Simulation summary

Crystal; Space group; System; Method; Remark; Result; expt.
LiB; P63/mmc; -; PBE; -; density of states within about 0.2 eV of the Fermi level 0.140 states/eV per atom; -
orthorhombic GeNi; Pnma; -2.25% uniaxial strain along [100], other dimensions held; PBEsol; -; "density of states within about 0.2 eV of the Fermi level 0.297 states/eV per atom; energy relative to the unstrained cell 5.704 meV/atom; uniaxial stress, positive in tension -6.058 GPa"; -
Ni4GeSi3; Pm; -3% biaxial strain in the (001) plane, other dimensions held; PW91; -; density of states within about 0.2 eV of the Fermi level 0.277 states/eV per atom; -
Hf2ZrNiSi4; Pm; +2% uniaxial strain along [010], other dimensions held; optB88-vdW; -; density of states within about 0.2 eV of the Fermi level 0.519 states/eV per atom; -
bcc Fe; Im-3m; -; LDA; -; "density of states within about 0.2 eV of the Fermi level 1.033 states/eV per atom; mean Fermi velocity 4.124 10⁵ m/s; spin polarisation near the Fermi level 36.77 %; largest spin moment on one atom 2.024 μB"; ordered moment 2.2 μB (for Fe, polarized neutron diffraction)
L12 Ni₃Pd; -; -; PBEsol; -; "density of states within about 0.2 eV of the Fermi level 1.715 states/eV per atom; mean Fermi velocity 2.537 10⁵ m/s; spin polarisation near the Fermi level -78.26 %; largest spin moment on one atom 0.747 μB"; -
hexagonal Be₃In; P6̄m2; on the lattice of Be3Al; PBEsol; -; "density of states within about 0.2 eV of the Fermi level 0.264 states/eV per atom; mean Fermi velocity 9.333 10⁵ m/s"; -
Ge3Sn; Fm-3m; -; PBEsol; -; "density of states within about 0.2 eV of the Fermi level 0.531 states/eV per atom; mean Fermi velocity 12.18 10⁵ m/s"; -
LiMo3S6; P-3m1; on the lattice of LiMo3Se6; r²SCAN+rVV10; -; density of states within about 0.2 eV of the Fermi level 0.579 states/eV per atom; -
orthorhombic CdSeSnTe; Pmm2; on the lattice of CdZnSeTe; rSCAN; -; "density of states within about 0.2 eV of the Fermi level 0.239 states/eV per atom; mean Fermi velocity 4.517 10⁵ m/s"; -
monoclinic Co₄Cu₂NiRu; P2/m; -; LDA; -; "density of states within about 0.2 eV of the Fermi level 1.439 states/eV per atom; spin polarisation near the Fermi level -34.71 %; largest spin moment on one atom 1.387 μB"; -
hexagonal IMoP; P6̄m2; -; rev-vdW-DF2; -; density of states within about 0.2 eV of the Fermi level 0.835 states/eV per atom; -
Hf4CN3; Cmmm; +0.5% biaxial strain in the (001) plane; PBE; -; "density of states within about 0.2 eV of the Fermi level 0.275 states/eV per atom; energy relative to the unstrained cell 0.989 meV/atom; mean in-plane stress, positive in tension 2.595 GPa"; -
hexagonal InNiSn₂; P6̄m2; on the lattice of AuInSn2; r2SCAN; doubtful; density of states within about 0.2 eV of the Fermi level 0.682 states/eV per atom; -
CuHg3; I4/mmm; -; PBE; -; "density of states within about 0.2 eV of the Fermi level 0.323 states/eV per atom; mean Fermi velocity 10.20 10⁵ m/s"; -
tetragonal Cd₂P₂Pb; P4̄m2; -; PBE; -; "density of states within about 0.2 eV of the Fermi level 0.444 states/eV per atom; shear modulus (Hill average) 12.42 GPa; Young's modulus (Hill average) 34.67 GPa; elastic constant C11 80.55 GPa; elastic constant C12 32.73 GPa; elastic constant C13 44.47 GPa"; -
monoclinic Co₅Ni; P2/m; -1.5% biaxial strain in the (001) plane; PBEsol; -; "density of states within about 0.2 eV of the Fermi level 1.073 states/eV per atom; spin polarisation near the Fermi level -71.08 %; largest spin moment on one atom 1.625 μB; mean in-plane stress, positive in tension -8.492 GPa"; -
tetragonal Na₂OSb₂Ti₂; I4/mmm; -1.2% biaxial strain in the (001) plane; PBEsol; -; "density of states within about 0.2 eV of the Fermi level 0.555 states/eV per atom; largest spin moment on one atom 0.000 μB"; -
monoclinic MoNbS₄; Cm; -; rVV10; -; "density of states within about 0.2 eV of the Fermi level 0.506 states/eV per atom; shear modulus (Hill average) 32.02 GPa; Young's modulus (Hill average) 80.46 GPa; Poisson's ratio (Hill average) 0.256"; -
orthorhombic GeSiTiZr; Pmm2; -; RPBE; -; density of states within about 0.2 eV of the Fermi level 0.436 states/eV per atom; -
orthorhombic B₂CoFe; Pmc2₁; -1.2% biaxial strain in the (001) plane; PBEsol; -; "density of states within about 0.2 eV of the Fermi level 0.569 states/eV per atom; spin polarisation near the Fermi level -59.19 %; largest spin moment on one atom 1.040 μB; energy relative to the unstrained cell 3.302 meV/atom; mean in-plane stress, positive in tension -5.818 GPa"; -
hexagonal B₂Re; P6₃/mmc; -; r2SCAN; -; "density of states within about 0.2 eV of the Fermi level 0.196 states/eV per atom; melting point 2583 K"; melting point 2673 K (thermal analysis)
hexagonal MoS₄V; P6̄m2; +1.5% biaxial strain in the (0001) plane, other dimensions held; PBE+D3(BJ); -; "density of states within about 0.2 eV of the Fermi level 0.290 states/eV per atom; spin polarisation near the Fermi level -47.55 %; largest spin moment on one atom 0.719 μB"; -
Ni3Zn3Ge2; Pm; +1.5% biaxial strain in the (001) plane, other dimensions held; LDA; -; density of states within about 0.2 eV of the Fermi level 0.405 states/eV per atom; -